Simulation summary

[HSE06 hybrid DFT] RbAg3Se2 (P-3m1): cell parameter a = 5.984 angstrom, c-axis length = 6.503 angstrom, mass per unit volume = 4.669 g/cm^3, mean nearest-neighbour distance = 2.711 angstrom, Ag–neighbour distance averaged over the 2 closest atoms = 2.505 angstrom
[r2SCAN meta-GGA] IrO2 (Pa-3), Cd substituting for Ir, 25% Cd: cell parameter a = 5.010 angstrom, mean distance between the dopant and its 6 nearest neighbours = 2.289 angstrom, ΔV/V (per-atom volumes) = 7.797 %
[r2SCAN meta-GGA] Cd8STe7 (Amm2): cell parameter a = 9.162 angstrom, unit cell dimension b = 9.159 angstrom, c-axis length = 12.91 angstrom
[r2SCAN meta-GGA] WPtAu (P4/nmm): cell parameter a = 2.793 angstrom, c-axis length = 12.49 angstrom, mass per unit volume = 19.63 g/cm^3, mean nearest-neighbour distance = 2.737 angstrom, Au–neighbour distance averaged over the 12 closest atoms = 2.908 angstrom
[HSE06 hybrid DFT] 2H delafossite silver aluminum oxide, As-for-Al substitution, 1-in-8 replacement: cell parameter a = 2.934 angstrom, c-axis length = 12.27 angstrom, mean distance between the dopant and its 6 nearest neighbours = 2.075 angstrom, ΔV/V (per-atom volumes) = 3.646 %
[r2SCAN meta-GGA] In2Ga2PAs3 (C2): cell parameter a = 12.96 angstrom, unit cell dimension b = 5.847 angstrom, c-axis length = 5.846 angstrom
[r2SCAN meta-GGA] Sr4MgZn3 (Pmm2), Ca-for-Sr substitution (next to 7 Zn), 1-in-16 replacement: cell parameter a = 4.676 angstrom, unit cell dimension b = 4.720 angstrom, c-axis length = 11.96 angstrom, mean distance between the dopant and its 7 nearest neighbours = 3.351 angstrom, ΔV/V (per-atom volumes) = -1.100 %
[r2SCAN meta-GGA] MgRh6Si4 (P-6m2): cell parameter a = 6.993 angstrom, c-axis length = 3.642 angstrom
[HSE06+D3] SbS2 (C2/m): cell parameter a = 13.67 angstrom, unit cell dimension b = 3.921 angstrom, c-axis length = 5.477 angstrom, mass per unit volume = 4.443 g/cm^3, mean nearest-neighbour distance = 2.304 angstrom, conventional-cell β = 108.8 degrees
[DFT (PBEsol)] MgZn4 (C2/m), Ga-for-Zn substitution (site 1 of 2), 1-in-24 replacement: cell parameter a = 8.638 angstrom, unit cell dimension b = 4.051 angstrom, c-axis length = 6.131 angstrom, mean distance between the dopant and its 12 nearest neighbours = 2.826 angstrom, ΔV/V (per-atom volumes) = 0.744 %
[r2SCAN meta-GGA] NaLiZnO2 (P3m1), Ca substituting for Na, 1 in 9: cell parameter a = 3.299 angstrom, c-axis length = 5.791 angstrom, mean distance between the dopant and its 9 nearest neighbours = 2.497 angstrom, ΔV/V (per-atom volumes) = 2.031 %
[r2SCAN meta-GGA] anti-ThCr2Si2-type La2BiO2: cell parameter a = 4.078 angstrom, c-axis length = 14.25 angstrom; vs observed: a = 4.084 Å (powder)